* CaYSbS [#160]: DFT-PBEsol elastic Debye temperature θ<sub>D</sub> 307.1 K
* ordered GeTe<sub>0.75</sub>Se<sub>0.25</sub> [#160]: DFT-PBEsol elastic Debye temperature θ<sub>D</sub> 253.8 K
* Ba<sub>2</sub>ZrPbO<sub>6</sub> [#225]: DFT (LDA) elastic Debye temperature θ<sub>D</sub> 450.2 K
* Ga<sub>3</sub>AlBSb<sub>5</sub> [#44]: DFT (r2SCAN) elastic Debye temperature θ<sub>D</sub> 295.4 K
* MgZrCuAg [#216]: DFT-PBEsol elastic Debye temperature θ<sub>D</sub> 319.0 K
* ordered Ba<sub>0.5</sub>Sr<sub>0.5</sub>PbO<sub>2</sub> [#65]: DFT-PBEsol elastic Debye temperature θ<sub>D</sub> 295.0 K
* LuScBiTe [#1]: PET-OMAD-S (machine-learned potential) elastic Debye temperature θ<sub>D</sub> 182.9 K
* ordered RhZn<sub>0.5</sub>Mg<sub>0.5</sub> [#123]: hybrid DFT (HSE06) elastic Debye temperature θ<sub>D</sub> 404.9 K
* V<sub>2</sub>Ru [#139]: DFT (LDA) elastic Debye temperature θ<sub>D</sub> 520.0 K
* CsKAuP [Ama2]: DFT-PBEsol elastic Debye temperature θ<sub>D</sub> 117.9 K
* Ba<sub>2</sub>SrTiSn<sub>2</sub>O<sub>9</sub> [#164]: hybrid DFT (HSE06) elastic Debye temperature θ<sub>D</sub> 558.7 K
* SrPd<sub>2</sub>As<sub>2</sub> [#69]: DFT (r2SCAN) elastic Debye temperature θ<sub>D</sub> 274.3 K; vs measured: SrPd2As2 (ThCr2Si2-type, collapsed tetragonal, I4/mmm): Debye temperature = 298 K (single crystal, calorimetric, low-temperature heat capacity)
* NbGe2 [I4/mmm]: optB88-vdW elastic Debye temperature θ<sub>D</sub> 456.0 K
* Mg5ZrPd3Zn3 [Imm2]: DFT (r2SCAN) elastic Debye temperature θ<sub>D</sub> 315.7 K
* Ta2PdSi2 [Immm]: hybrid DFT (HSE06) elastic Debye temperature θ<sub>D</sub> 426.0 K
* Lu<sub>3</sub>AuO<sub>6</sub> [#2]: DFT-PBEsol elastic Debye temperature θ<sub>D</sub> 369.8 K
* LaMgAuAg [#160]: DFT-PBEsol elastic Debye temperature θ<sub>D</sub> 206.3 K
* B3 magnesium sulfide: PET-OMAD-S (machine-learned potential) elastic Debye temperature θ<sub>D</sub> 346.8 K
* HfIrAg<sub>2</sub> [#123]: DFT-PBEsol elastic Debye temperature θ<sub>D</sub> 212.7 K
* Ga<sub>3</sub>AsBi<sub>2</sub> [#36]: DFT-PBEsol elastic Debye temperature θ<sub>D</sub> 212.3 K
* BaCaOTe [#186]: hybrid DFT (HSE06) elastic Debye temperature θ<sub>D</sub> 202.4 K
* NaHHfF<sub>6</sub> [#1]: hybrid DFT (HSE06) elastic Debye temperature θ<sub>D</sub> 195.7 K
* TaZn [P4/mmm]: hybrid DFT (HSE06) elastic Debye temperature θ<sub>D</sub> 332.5 K
* ordered Hf<sub>0.5</sub>Ti<sub>0.5</sub>RuO<sub>4</sub> [#65]: DFT (r2SCAN) elastic Debye temperature θ<sub>D</sub> 544.3 K
* BaCa2Ag [P4/mmm]: DFT-PBEsol elastic Debye temperature θ<sub>D</sub> 171.4 K
* CoPtSi2 [Pmc21]: DFT-PBEsol elastic Debye temperature θ<sub>D</sub> 451.6 K
* OsBiSb [#31]: DFT-PBEsol elastic Debye temperature θ<sub>D</sub> 292.4 K
* TiPtAuCu [I-4m2]: DFT-PBEsol elastic Debye temperature θ<sub>D</sub> 303.1 K
* W<sub>2</sub>GeP [#99]: HSEsol elastic Debye temperature θ<sub>D</sub> 494.1 K
* VMnGa [#107]: DFT-PBEsol elastic Debye temperature θ<sub>D</sub> 496.3 K
* ordered PbSe<sub>0.5</sub>S<sub>0.25</sub>Te<sub>0.25</sub> [#65]: DFT (LDA) elastic Debye temperature θ<sub>D</sub> 215.5 K
* Sr2N2Cl [C2/c]: DFT-PBEsol elastic Debye temperature θ<sub>D</sub> 304.4 K